Calculated properties

Within LDA (VWN), MgLi6Zn (space group P4/mmm) (on the lattice of MgAg6Zn) is found to have a DOS near E_F (about ±0.2 eV) of 0.408 states/eV per atom. Experimentally, Ge (Fd-3m) has a volume of 22.64 Å³/atom (298 K, diffraction). Within LDA, simple cubic Ge (space group Pm3̄m, No. 221) is found to have an average volume per atom of 19 Å^3/atom. Within PET-OMAD-S (machine-learned potential), Ge₃C (space group P2₁/m, No. 11) (remark: without LO-TO splitting) is found to have a top zone-centre optical mode of 675 1/cm. Within GGA-PBE, Sc4AlN5 (space group I4/mmm) (at 7.5 GPa) is found to have a unit-cell parameter a of 3.117 angstrom, a cell parameter along the c axis of 21.84 angstrom, a ρ_calc of 4.334 g/cm³, an average nearest-neighbor distance of 2.128 angstrom, a minimum first-shell coordination distance d_min of N of 2.058 angstrom and a maximum first-shell N–neighbour separation r_max of 2.278 angstrom.